DFT results

We ran MACE-MPA-0 (machine-learned potential) on SrCO3 in R3m (+2% uniaxial strain along [1-100]) (remark: without LO-TO splitting) and found that its highest Γ-point phonon frequency is 1391 cm-1. As measured, unstrained SrCO3 (Pnma) has a highest zone-centre phonon of 1546 cm⁻¹ (298 K, Raman spectroscopy).
When orthorhombic Ba-Mg-Al-Ga compound BaMgAl2Ga in No. 22 is calculated with MACE-MPA-0 (machine-learned potential), the max. Γ phonon freq. (computed cell) is 293.1 cm-1 and the ΔE_mix vs. I-4m2 BaMgGa3 and I-4m2 BaMgAl3 is 26.72 meV atom⁻¹.
When orthorhombic Sc-Ni-Cu compound Sc3NiCu2 in No. 65 (at 6 GPa) is calculated with GGA-PBEsol, the minimum optical phonon frequency ω_min at the Γ point (imaginary modes negative) is 46.56 cm-1.
When monoclinic francium gallium bismuth oxide (Fr2Ga2Bi2O) in No. 12 is calculated with PET-MAD-S 1.6 (machine-learned potential), the V/N is 34.0 Å3/atom.
When monoclinic Cd1 Cu2 S1 Se3 Si1 in No. 8 (-1.6% uniaxial strain along [100]) is calculated with PBE0 (remark: without LO-TO splitting), the highest Γ-point phonon frequency is 485 cm-1.
When Ge2In2S5 in P-3m1 is calculated with r2SCAN+rVV10, the computed E_gap is 0.00 eV.
We ran MGGAC on tetragonal potassium magnesium arsenide (KMg4As3) in No. 123 and found that its harmonic average of the effective mass of holes over crystal directions is 0.711 m_e.
We ran GGA-PBEsol on tetragonal Sc-Ti-Cu compound ScTiCu in No. 129 and found that its minimum optical phonon frequency ω_min at the Γ point (imaginary modes negative) is 99.65 cm-1, its ρab (phonon-limited, 300 K) is 42.03 μΩ cm, its phonon resistivity ρph parallel to c at T = 300 K is 94.78 μΩ cm, its total EPC strength λ is 0.637 and its mean free path of electrons at 300 K is 2.134 nm.